Formula, Symmetry, System, Theory, Remark, Result, measured
Al2TeSe, R3m, -, DFT (r2SCAN), doubtful: it includes the strain energy of another functional's geometry, formation energy -0.62 eV/atom, -
Li2PbO3, Cmc2_1, -, MACE-MPA-0 (machine-learned potential), without LO-TO splitting, highest zone-center phonon frequency 585 cm-1, -
KMnS2, C2/c, "uniaxial ε_[100] = +1.6%, ε_⊥ = 0", DFT (PBE), -, mean distance to the nearest neighbour 2.473 Å; shortest distance from K to its first shell of neighbours 3.338 Å; longest distance from K to its first shell of neighbours 3.552 Å, -
Ta2O5, Cmmm, +3% uniaxial strain along [001], DFT (PBE), -, volume 14.4 Å³/atom, unstrained Ta2O5 (Pmmm): volume = 12.73 Å³/atom (diffraction)
InSe, -, "2D slab, -1.6% in-plane uniaxial strain perpendicular to the shortest lattice vector", DFT (PBEsol), -, electron affinity 4.28 eV, -
NbC, F-43m, -, DFT (PBE), -, bulk modulus 206 GPa, NbC (Fm-3m): bulk modulus = 300 GPa (room-temperature experiment of Brown et al. 1966)
Sc5InN6, C2/m, -, DFT (LDA), doubtful: it includes the strain energy of another functional's geometry, formation energy -1.99 eV/atom, -
NaCs3BrICl2, P4/mmm, -, DFT (PBEsol), doubtful, hole mass (harmonic mean over directions) 1.068 m_e, -
krieselite (Al2GeO4F2), -, -, HSEsol, -, computed smallest direct gap 6.375 eV, -
HfSn3S7Se, Pm, "uniaxial ε_[100] = +2%, ε_⊥ = 0", optB88-vdW, -, "energy relative to the unstrained cell 2.841 meV/atom; uniaxial stress, positive in tension 1.872 GPa", -
BaCd2P2, P-3m1, -0.5% biaxial strain in the (11-20) plane, DFT (PBE), -, strain normal to the (11-20) plane 0.288 %, -
MoNi, P-6m2, -, DFT (LDA), -, formation energy 0.13 eV/atom, -
InAlP2, P3m1, -, DFT (r2SCAN), -, transverse speed of sound in a polycrystal 3.347 km/s; elastic Debye temperature 390.4 K, -
Al2S3, R-3c, (0001) in-plane biaxial strain of +3%, DFT (PBE), -, strain normal to the (0001) plane -1.682 %, -
In2AgCuCl8, P-4, -, SevenNet-l3i5 (machine-learned potential), doubtful: it relaxed to a cell whose proportions differ from the given one's by over 8%, volume 32.4 Å³/atom, -
Ta2W2CN3, Imm2, "uniaxial ε_[100] = +2.4%, ε_⊥ = 0", DFT (PBEsol), -, computed band gap 0.00 eV, -
Sr2MgOsO6, Fm-3m, -, PET-OMat-S (machine-learned potential), -, volume 12.7 Å³/atom, -
CdHfSi2O7, C2, -, DFT (PBEsol), -, density 5.678 g/cm³; mean distance to the nearest neighbour 1.723 Å; lattice constant a 6.787 Å; lattice constant b 8.564 Å; lattice constant c 4.735 Å; β of the conventional cell 102.7 °, -
LiAgCl2, R-3m, "uniaxial ε_[0001] = -3%, ε_⊥ = 0", DFT (r2SCAN), -, mean distance to the nearest neighbour 2.611 Å; shortest distance from Ag to its first shell of neighbours 2.740 Å; longest distance from Ag to its first shell of neighbours 2.740 Å, -
Nb2AsP, Imm2, +3% uniaxial strain parallel to [010], optB88-vdW, -, "density of states within about 0.2 eV of the Fermi level 0.196 states/eV per atom; energy relative to the unstrained cell 8.706 meV/atom; uniaxial stress, positive in tension 5.583 GPa", -
Pb3HfNb2O9, Cmmm, -, SevenNet-0 (machine-learned potential), -, volume 14.1 Å³/atom, -
Mo2SSe2Te, P3m1, (0001) in-plane biaxial strain of +1.5%, DFT (r2SCAN), -, computed band gap 0.41 eV, -
Co2NiFe, I4/mmm, -, DFT (LDA), -, net magnetic moment 1.58 μB/atom, -
Ta2W3CN4, P-6m2, -, DFT (PBEsol), -, formation energy -0.56 eV/atom, -